Calculated properties

compound	space group	case	observed	functional	remark	highest phonon wavenumber at q = 0 (without LO–TO splitting) [1/cm]
tetragonal strontium platinum indium silicide Sr₂Pt₂InSi	#99	-	-	HSE06 hybrid DFT	without LO-TO splitting	262
monoclinic CdSbBr	#11	constrained to the CdSbI lattice	-	PET-OMAD-S+D3(BJ) (machine-learned potential)	without LO-TO splitting	186
T′-phase lanthanum cuprate	-	-	La2CuO4 (Cmce): highest zone-centre phonon 684 cm⁻¹ (10 K, infrared reflectance with Kramers-Kronig analysis)	r2SCAN meta-GGA	without LO-TO splitting	493
trigonal Al₆P₂AsSb₃	#156	-	-	SevenNet-l3i5 (machine-learned potential)	without LO-TO splitting	402
tetragonal LaRh₂Si₂N	#139	(100) biaxial strain, ε∥ = +4.5%, ε⊥ = 0	-	PET-OMAD-S (machine-learned potential)	without LO-TO splitting	774
tetragonal calcium manganese rhodium phosphide CaMnRhP₂	#119	+1% uniaxial strain parallel to [100]	-	GGA-PBEsol	without LO-TO splitting	396
ZrSe2	R-3m	-	-	r2SCAN+rVV10	without LO-TO splitting	250
tetragonal intermetallic MgY₂Ag	#123	-	-	HSE06 hybrid DFT	without LO-TO splitting	228
rhombohedral calcium zinc oxide Ca₂Zn₃O₅	#160	-	-	GGA-PBEsol	without LO-TO splitting	611
ZnTlAlS4	I-4	-	-	r2SCAN meta-GGA	without LO-TO splitting	434
La2MgZnN	P4/mmm	at 1.5 GPa	-	SevenNet-l3i5 (machine-learned potential)	without LO-TO splitting	442
tetragonal SrYNO	#123	-	-	DFT-LDA	without LO-TO splitting	437
monoclinic lead cadmium tin selenide PbCdSn₂Se₄	#12	-	-	r2SCAN meta-GGA	without LO-TO splitting	153
InTe	Fm-3m	-	-	GGA-PBEsol	without LO-TO splitting	90
tetragonal lead mercury sulfide Pb₄HgS₅	#79	-	-	GGA-PBEsol	without LO-TO splitting	223
BN	F-43m	-1% biaxial strain in the (111) plane	unstrained BN (zinc blende, F-43m): highest zone-centre phonon 1055 cm⁻¹ (UV Raman)	r2SCAN meta-GGA	without LO-TO splitting	1076